First-principles data

formula	space group	system	theory	average volume per atom [A^3/atom]	experiment
GeSi₂	No. 44	+1.6% (001) biaxial strain	GFN1-xTB (tight binding)	23.1	-
B20 AlPt	No. 198	under an applied pressure of 2 GPa	MEAM (force field)	14.4	-
MoSe₈Sn₃	No. 187	-	rVV10	24.9	-
wurtzite cadmium telluride	No. 186	optimized starting from the Cmc2_1 phase	MACE-MPA-0 (machine-learned potential)	36.9	CdTe (F-43m): volume = 34.01 Å³/atom (diffraction)
L12-ordered AgAu₃	-	+1% (001) biaxial strain	PBEsol	16.9	-
Pb5Zr3Ti2O15	R3m	-2.4% biaxial strain in the (0001) plane	MACE-MPA-0 (machine-learned potential)	14.0	-
AgCuRu	No. 107	-	PBEsol	13.8	-
nickel monoaluminide	No. 166	ε_[1-100] = -0.8%, uniaxial	PBEsol	12.2	unstrained NiAl (Pm-3m): volume = 11.96 Å³/atom (diffraction)
PbSnTe₂	No. 123	-	WC	32.2	-
AgAsPb	No. 131	under an applied pressure of 1.5 GPa	SevenNet-l3i5 (machine-learned potential)	28.1	-
ordered Cs₀.₅Na₀.₅F	No. 123	-	LDA	20.3	-
CsCuN₂Zr	No. 115	-	PBEsol	19.4	-
NiSe	Fm-3m	+1% biaxial strain in the (001) plane	PBE	15.9	unstrained NiSe (P63/mmc): volume = 15.55 Å³/atom (diffraction)
SbSe₄V	No. 194	-2.4% (0001) biaxial strain	PBE+D3(BJ)	21.6	-
ordered GaSb₀.₇₅As₀.₂₅	No. 215	-	PET-MAD-S 1.6 (machine-learned potential)	27.3	-
lacunar spinel AlMo₄S₈	No. 216	under an applied pressure of 4.5 GPa	AM05	16.7	AlMo4S8 (F-43m) at ambient pressure: volume = 17.65 Å³/atom (diffraction)
AlBSb₂	No. 160	-	PBE	24.6	-
N₅Nb₃TaV	No. 8	-2.4% (001) biaxial strain	r2SCAN	10.1	-
Ag₅AsBr₂	No. 166	under an applied pressure of 1 GPa	PET-OMAD-S (machine-learned potential)	21.6	-
ordered GaSe₀.₅S₀.₅	No. 164	P-3m1 site ordering, fraction of unlike pairs = 17%	MACE-MPA-0+D3(BJ) (machine-learned potential)	23.6	-
Nb3Mo5N8	Cm	+1.6% uniaxial strain along [100]	PBE	10.5	-
SnTe₄Zn₃	No. 123	-	PET-OMAD-S (machine-learned potential)	24.8	-
BaO₆SnSrTi	No. 47	-	LDA	12.7	-
antifluorite Rb2S	Fm-3m	at 3 GPa	r2SCAN	34.3	Rb2S (Fm-3m) at ambient pressure: volume = 37.31 Å³/atom (diffraction)
HfN₃Ti₂	No. 71	-	PBEsol	10.1	-
GeHfO₆Si	No. 3	-	PBE	18.7	-
Se₅VW	No. 31	under an applied pressure of 2.5 GPa	PBEsol	27.1	-
TaWIr2	P4/mmm	-	optB88-vdW	15.6	-
AsGa₂InN₂	No. 119	-	PBE+D3(BJ)	16.5	-
MgO₄Sn₃	No. 99	-	rev-vdW-DF2	17.9	-
2H-gallium(II) sulfide	-	+3% (0001) biaxial strain	PBE+D3	23.1	unstrained GaS (P63/mmc): volume = 21.57 Å³/atom (diffraction)
ordered Ta₀.₅Nb₀.₅C	No. 123	-	r2SCAN	11.2	-